Simulation summary

## GaAs, Ta on the Ga site, 1-in-16 replacement
HSE06 results
remark: doubtful
theoretical largest Eg near the Fermi energy: 0.878 eV
expt.: undoped GaAs (zincblende, F-43m): band gap = 1.43 eV

## chalcopyrite InCuTe₂, Sc on the Cu site, 1-in-8 replacement
DD-RSH-CAM results
theoretical largest Eg near the Fermi energy: 0.806 eV
expt.: undoped InCuTe2 (I-42d): band gap = 0.93 eV (polycrystal, 295 K, diffuse reflectance)